Calculated properties

Cd₂SSe (space group P3m1), -0.75% uniaxial strain along [0001] / LDA / calculated energy gap 0.43 eV
CrAsSe₄, two-dimensional (2D) nanosheet / r2SCAN / calculated energy gap 0.00 eV
cubic hafnium vanadate (space group Pa3̄), +1.6% biaxial strain in the (111) plane / PBEsol / ΔE vs. the undeformed cell 3.225 meV/atom / avg. in-plane stress (+ = tension) 2.083 GPa
In₃AlGaP₅ (space group Cm), on the lattice of In3AlGaAs5 / PBEsol / mean NN distance 2.506 Å / mean distance d_avg of the 4 nearest atoms from the P site 2.563 Å
C15 ScAl₂ / PBE / Poisson's ratio (Hill) 0.190 / longitudinal wave velocity of the polycrystalline aggregate 7.744 km/s / vt (polycrystal) 4.793 km/s / ΘD (elastic) 598.2 K
W₂IrPt (space group Pmm2), -1.5% biaxial strain in the (100) plane / PET-MAD-S 1.6 (machine-learned potential) / average volume per atom 14.8 A^3/atom
columbium (space group Im3̄m) / WC / average volume per atom 17.5 A^3/atom; vs experiment: volume 17.98 Å³/atom (diffraction)
PbSi₂C₃ (space group Imm2), +1.6% uniaxial strain along [010] / PBE / longest C bond length in the first coordination shell 1.947 Å / average transverse strain -0.286 %
WZ aluminium arsenide / GFN1-xTB (tight binding) / average volume per atom 21.7 A^3/atom; vs experiment: AlAs (F-43m): volume 22.67 Å³/atom (diffraction)
4H-carborundum (space group P6₃mc), -1.5% biaxial strain in the (0001) plane / GFN1-xTB (tight binding) / CBM effective mass 0.53 m_0; vs experiment: unstrained SiC (4H, P63mc): electron mass 0.4 m_e (per valley with 3 valleys, used for Richardson constant on (0001))
Ba₂Sb (space group I4/mmm) / HSE06 / calculated energy gap 0.00 eV
nickel (space group Fm3̄m) / revPBE / elastic stiffness constant C12 144.3 GPa / elastic stiffness constant C44 121.9 GPa / maximum atom-resolved spin moment 0.649 μ_B / Poisson's ratio (Hill) 0.289 / longitudinal wave velocity of the polycrystalline aggregate 5.857 km/s / vt (polycrystal) 3.191 km/s; vs experiment: C12 147.3 GPa (fcc), C44 125 GPa (cubic, single crystal, 298 K), ordered moment 0.62 μB (for Ni, neutron scattering), Poisson's ratio 0.312 (polycrystal, 293 K, soft), longitudinal speed of sound 6.04 km/s (298 K), transverse speed of sound 3.13 km/s (polycrystal)
half-Heusler MgNiBi / PBE / a-axis length 6.275 Å / density ρ 7.847 g/cm³ / mean NN distance 2.717 Å; vs experiment: a = 6.162 Å (MgAgAs type)
KSc₂AgSe₄ (space group P2/m) / LAK / calculated minimum direct band gap 1.545 eV
AuIn₄ (space group Ccce), +1% biaxial strain in the (010) plane / PBEsol / average volume per atom 24.2 A^3/atom
CdHgZn2S4 (space group P3m1) / PET-MAD-S 1.6 (machine-learned potential) / compression modulus 65 GPa
AuMn (space group Pm3̄m), on the lattice of NiMn / PBEsol / magnetic moment 1.63 μB per atom
Pd3IrPt2Ge3 (space group Pm), -1.5% biaxial strain in the (010) plane / r2SCAN (remark: doubtful) / ΔE vs. the undeformed cell 4.524 meV/atom
SnGe (space group P6₃/mmc) / PBE (remark: doubtful) / DOS at the Fermi level 0.465 states/eV per atom / Fermi-surface average of vF 10.39 10⁵ m/s
Zn₆O₄SeS (space group P3̄m1) / PBEsol / calculated energy gap 0.00 eV
YSc2AlN4 (space group I4/mmm) / PBEsol / formation energy per atom -1.66 eV atom⁻¹
θ-Al2O3 (space group C2/m) / CHGNet 0.3.0 (machine-learned potential) / average volume per atom 9.7 A^3/atom; vs experiment: volume 9.37 Å³/atom (diffraction)
lead metaantimonate (space group R3̄m), at 3 GPa / r2SCAN / average volume per atom 12.6 A^3/atom; vs experiment: PbSb2O6 (P-31m) at ambient pressure: volume 14.54 Å³/atom (diffraction)
Ba₂SnTiO₆ (space group P4/mmm), at 4 GPa / PBEsol (remark: doubtful) / CBM effective mass 0.64 m_0